formula  space group  system  method  result  experiment
Sb2S3  -  sheet  PBE  lattice constant a 3.816 Å; lattice constant b 14.68 Å; mean distance to the nearest neighbour 2.498 Å; height between the outermost atoms 6.746 Å; shortest distance from Sb to its first shell of neighbours 2.469 Å; longest distance from Sb to its first shell of neighbours 2.859 Å  -
ordered Ba0.25Sr0.75Pb  #8  biaxially strained by -1% in the (001) plane  PBE  lattice constant a 10.27 Å; lattice constant b 9.384 Å; lattice constant c 6.837 Å; density 6.686 g/cm³; mean distance to the nearest neighbour 3.333 Å; shortest distance from Pb to its first shell of neighbours 3.132 Å  -
MgGeN2  #166  +0.8% uniaxial strain parallel to [0001]  PBE  lattice constant a 2.990 Å; lattice constant c 15.15 Å; density 5.306 g/cm³; mean distance to the nearest neighbour 2.102 Å; shortest distance from N to its first shell of neighbours 2.062 Å; longest distance from N to its first shell of neighbours 2.221 Å  unstrained MgGeN2 (Pna21): density 4.41 g/cm³ (X-ray density, X-ray powder diffraction)
IrPt2NiSi4  Pm  +0.5% biaxial strain in the (010) plane  PBEsol  lattice constant a 5.407 Å; lattice constant b 3.486 Å; lattice constant c 5.925 Å; density 11.20 g/cm³; mean distance to the nearest neighbour 2.369 Å; shortest distance from Pt to its first shell of neighbours 2.406 Å  -
ZnSnS2  #166  +2% uniaxial strain parallel to [0001]  rev-vdW-DF2  lattice constant a 3.840 Å; lattice constant c 47.62 Å; density 4.066 g/cm³; mean distance to the nearest neighbour 2.466 Å; shortest distance from Zn to its first shell of neighbours 2.298 Å; longest distance from Zn to its first shell of neighbours 2.298 Å  -
In2O3  C2/m  -1% biaxial strain in the (100) plane  r2SCAN  lattice constant a 12.25 Å; lattice constant b 3.280 Å; lattice constant c 6.807 Å; density 7.023 g/cm³; mean distance to the nearest neighbour 2.085 Å; shortest distance from In to its first shell of neighbours 2.067 Å  unstrained In2O3 (D5_3, Ia-3): density 7.179 g/cm³
NbMo2TiS8  #156  biaxially strained by +1% in the (0001) plane  PBE+D3(BJ)  lattice constant a 3.254 Å; lattice constant c 23.72 Å; density 4.499 g/cm³; mean distance to the nearest neighbour 2.428 Å; shortest distance from S to its first shell of neighbours 2.409 Å; longest distance from S to its first shell of neighbours 2.458 Å  -
Ir3Pt  Cmmm  +2.4% uniaxial strain along [100]  PBE  lattice constant a 5.629 Å; lattice constant b 7.712 Å; lattice constant c 2.753 Å; density 21.45 g/cm³; mean distance to the nearest neighbour 2.753 Å; shortest distance from Ir to its first shell of neighbours 2.753 Å  -
GeBiSbTe4  #3  biaxially strained by -1.2% in the (001) plane  PBE  lattice constant a 7.320 Å; lattice constant b 9.054 Å; lattice constant c 7.475 Å; density 6.478 g/cm³; mean distance to the nearest neighbour 2.886 Å; shortest distance from Bi to its first shell of neighbours 2.969 Å  -
SnSi3O8  C2/m  +0.5% biaxial strain in the (100) plane  r2SCAN  lattice constant a 8.518 Å; lattice constant b 5.694 Å; lattice constant c 4.368 Å; density 5.190 g/cm³; mean distance to the nearest neighbour 1.808 Å; shortest distance from Si to its first shell of neighbours 1.764 Å  -
MoAl  Cmmm  +4.5% uniaxial strain along [100]  r2SCAN  lattice constant a 3.427 Å; lattice constant b 4.255 Å; lattice constant c 4.194 Å; density 6.675 g/cm³; mean distance to the nearest neighbour 2.708 Å; shortest distance from Al to its first shell of neighbours 2.708 Å  -
In4Ag3Au  #156  +0.8% uniaxial strain parallel to [0001]  PBEsol  lattice constant a 3.201 Å; lattice constant c 18.27 Å; density 10.04 g/cm³; mean distance to the nearest neighbour 2.882 Å; shortest distance from In to its first shell of neighbours 2.874 Å; longest distance from In to its first shell of neighbours 3.254 Å  -
WNbS3Se  #156  biaxially strained by +2% in the (0001) plane  PBE+D3(BJ)  lattice constant a 3.315 Å; lattice constant c 12.12 Å; density 6.505 g/cm³; mean distance to the nearest neighbour 2.470 Å; shortest distance from S to its first shell of neighbours 2.444 Å; longest distance from S to its first shell of neighbours 2.450 Å  -
PdPt2Co3  #123  +0.8% uniaxial strain parallel to [110]  PBEsol  lattice constant a 2.656 Å; lattice constant c 10.95 Å; density 14.48 g/cm³; mean distance to the nearest neighbour 2.608 Å; shortest distance from Co to its first shell of neighbours 2.606 Å; longest distance from Co to its first shell of neighbours 2.656 Å  -
AlB3N3As  P3m1  at 4 GPa  r2SCAN+D3(BJ)  lattice constant a 2.648 Å; lattice constant c 13.58 Å; density 3.550 g/cm³; mean distance to the nearest neighbour 1.747 Å; shortest distance from As to its first shell of neighbours 2.165 Å; longest distance from As to its first shell of neighbours 2.165 Å  -
GaMn3N  #221  NSP calculation  PBEsol  lattice constant a 3.710 Å; density 8.082 g/cm³; mean distance to the nearest neighbour 2.009 Å  GaMn3N (cubic antiperovskite, Pm-3m): a = 3.922 Å (powder, 198 K, high-energy X-ray PDF refinement)
SnGeCS  #160  external pressure of 16 GPa  PBEsol  lattice constant a 3.895 Å; lattice constant c 14.48 Å; density 6.166 g/cm³; mean distance to the nearest neighbour 2.129 Å; shortest distance from C to its first shell of neighbours 2.002 Å; longest distance from C to its first shell of neighbours 2.002 Å  -
Sc3AlN4  I4/mmm  -  PBE  lattice constant a 4.448 Å; lattice constant c 8.766 Å; density 4.172 g/cm³; mean distance to the nearest neighbour 2.161 Å  -
ZnCuS2  #115  biaxially strained by -1% in the (110) plane  PBE  lattice constant a 3.743 Å; lattice constant c 5.388 Å; density 4.249 g/cm³; mean distance to the nearest neighbour 2.293 Å; shortest distance from Cu to its first shell of neighbours 2.279 Å; longest distance from Cu to its first shell of neighbours 2.279 Å  -
NiAs-type MoN  -  -  PBEsol  lattice constant a 2.827 Å; lattice constant c 5.639 Å; density 9.356 g/cm³; mean distance to the nearest neighbour 2.157 Å; shortest distance from N to its first shell of neighbours 2.157 Å; longest distance from N to its first shell of neighbours 2.157 Å  MoN (phase not stated): density 9180 kg/m³, or 9.18 g/cm³
TiHfBa2O6  #123  external pressure of 1.5 GPa  PBEsol  lattice constant a 4.064 Å; lattice constant c 8.062 Å; density 7.444 g/cm³; mean distance to the nearest neighbour 2.160 Å; mean distance from the Ti site to its 6 nearest neighbours 2.001 Å  -
Bi4P  #139  -  PBE  lattice constant a 3.659 Å; lattice constant c 21.28 Å; density 10.10 g/cm³; mean distance to the nearest neighbour 3.206 Å  -
NaNiW2O8  P-3m1  -  PBE+U  lattice constant a 5.846 Å; lattice constant c 6.343 Å  -
ordered Sn0.25Ge0.75Te  #65  -  PBEsol  lattice constant a 8.492 Å; lattice constant b 11.99 Å; lattice constant c 4.233 Å; density 6.525 g/cm³; mean distance to the nearest neighbour 2.962 Å  -